First-principles data

DFT-r2SCAN gives Li2MgCd [F-43m] a mass density of 3.25 g/cm^3, an energy relative to the most stable decomposition products of -7 meV atom⁻¹, a cohesive energy per atom of 1.67 eV atom⁻¹ and a N(EF) of 0.35 per eV per atom.
DFT-r2SCAN gives CuGa2W4 [I4/mmm, tetragonal] a mass density of 14.80 g/cm^3, an energy relative to the most stable decomposition products of 145 meV atom⁻¹, a cohesive energy per atom of 5.83 eV atom⁻¹ and a N(EF) of 0.50 per eV per atom.
DFT-r2SCAN gives Ca4InLaMg4 [P4/m, tetragonal] a cell volume per atom of 30.7 Å3/atom.
evGW0 from r2SCAN gives cadmium silicon diphosphide [I-42d, tetragonal] an evGW0 direct band gap of 2.24 eV. Experiment gives CdSiP2 (I-42d) a smallest direct gap of 2.65 eV (chalcopyrite, 293 K, thermoreflectance).
DFT-r2SCAN predicts that ordered Mg0.75Zn0.25S [P-43m, cubic] has a net magnetization of 0.00 μB/atom.
DFT-HSE06 gives magnesium difluoride [I4/mmm, tetragonal] an E_form of -3.58 eV atom⁻¹. In the lab, MgF2 (P42/mnm) shows a formation enthalpy of -263.5 kcal/mol (single crystal, 298 K).
DFT-r2SCAN gives CaCu5-type Co5Y an E_form of -0.08 eV atom⁻¹.
DFT-PBE predicts that AsCl2Th2 [R-3m, rhombohedral] has a cell volume per atom of 31.2 Å3/atom.
r2SCAN+rVV10 predicts that K3TaS4 [P-43m] has a net magnetization of 0.00 μB/atom.
DFT-r2SCAN predicts that Ag5Ni2Sb2O10 [C2/m] has a mass density of 6.70 g/cm^3, an energy relative to the most stable decomposition products of 47 meV atom⁻¹ and a cohesive energy per atom of 3.91 eV atom⁻¹.
DFT-r2SCAN gives Pd2PtZr6 [I4/mcm, tetragonal] an E_form of -0.59 eV atom⁻¹.
r2SCAN+U fit to orders predicts that cubic nickel monoxide (transition: Néel) has a Weiss constant from a fit to ordered spin states of -412 K, a spin-wave bandwidth (total-energy mapping method) of 123 meV and a magnon velocity from energy mapping of 42.0 km/s. When it is measured, the Curie-Weiss temperature is -1310 K and the highest magnon energy is 117 meV (roughly, at 78 K, by inelastic neutron scattering, on a crystal with four domains).
r2SCAN+D4 predicts that LaMoN3 [Cmc2_1, orthorhombic] has a mass density of 6.82 g/cm^3.
r2SCAN+U+rVV10 predicts that Mn(HCO3)2 [C2/c] has a cell volume per atom of 8.9 Å3/atom.
DFT-PBE gives GaPd3 [Pm-3m, cubic] a modulus of rigidity (G) of 41 GPa and an elastic modulus of 113 GPa.
r2SCAN0 gives cesium fluoroborate [Pnma, orthorhombic] a net magnetization of 0.00 μB/atom.
DFT-r2SCAN gives BPS3 [P2_13, cubic] a cell volume per atom of 31.9 Å3/atom.
DFT-PBE gives TlAg3Te2 [Pmmn] a net magnetization of 0.00 μB/atom.
r2SCAN+D4 gives C8H10S2 [P1, triclinic] a net magnetization of 0.00 μB/atom.
r2SCAN+U gives Fe2O6Sr [P-31m, trigonal] a largest site-resolved magnetic moment of 2.64 Bohr magnetons, a magnetisation μ0M of 0.00 T and an E(lowest non-FM order) − E(FM) of -89 meV per magnetic atom.
DFT-r2SCAN gives TiMoCu [P4/nmm] a cell volume per atom of 14.5 Å3/atom.
DFT-PBE gives Cr3KS5 [C2/m, monoclinic] a cell volume per atom of 19.1 Å3/atom.
DFT-PBE gives FeMn2Sn [P2_1/m, monoclinic] a cell volume per atom of 14.3 Å3/atom.
r2SCAN+rVV10 gives Bi2CuRbSe3Te [Cmcm, orthorhombic] a modulus of rigidity (G) of 14 GPa and an elastic modulus of 38 GPa.